compound	symmetry	system	method	remark	result	lab value
AlZn$_3$	No. 166	-	HSE	doubtful: it relaxed to a cell whose proportions differ from the given one's by over 8%; without LO-TO splitting	top optical phonon 284 cm⁻¹	-
CrSeTe	P3m1	-	r2SCAN+rVV10	-	density of states within about 0.2 eV of the Fermi level 0.432 states/eV per atom; mean Fermi velocity 5.389 10⁵ m/s; spin polarisation near the Fermi level 39.01 %; largest spin moment on one atom 2.869 μB	-
ordered Al$_{0.5}$In$_{0.5}$GaNAs	No. 6	-	PET-OMat-S (machine-learned potential)	-	volume 18 Å³ per atom	-
GaAl3SbAs3	R3m	-	vdW-DF-cx	-	mean electron mass 0.31 electron masses	-
Na$_2$InBiIBr$_5$	No. 1	-	r²SCAN	-	lowest optical phonon at the zone centre (negative if imaginary) 32.60 cm⁻¹; mean electronic relative permittivity 4.186; long-wavelength refractive index (mean over directions) 2.046	-
Na$_2$TaBiO$_6$	No. 146	-0.8% (10$\bar{1}$0) biaxial strain	HSE06+BSE	-	refractive index at 589 nm with excitons 2.446	-
Ru$_2$HfGe$_2$	No. 139	-	PET-OMat-S (machine-learned potential)	without LO-TO splitting	top optical phonon 311 cm⁻¹	-
LiSrZnF$_6$	No. 149	-0.75% (0001) biaxial strain	WC	-	volume 13 Å³ per atom	-
VWS3Se	No. 156	under biaxial strain of +1.5% in the (0001) plane, other dimensions fixed	rVV10	-	lowest optical phonon at the zone centre (negative if imaginary) 25.89 cm⁻¹	-
Ni$_3$S	No. 63	-	MN12-SX	-	computed band gap 0.0 eV	-
Ti$_2$Si$_5$C$_7$	No. 160	-	B3LYP	-	volume 11 Å³ per atom	-
alpha-rhombohedral elemental boron	-	2.5 GPa	PET-OMAD-S (machine-learned potential)	-	volume 7 Å³ per atom	B (R-3m) at ambient pressure: volume = 7.32 Å³/atom (diffraction)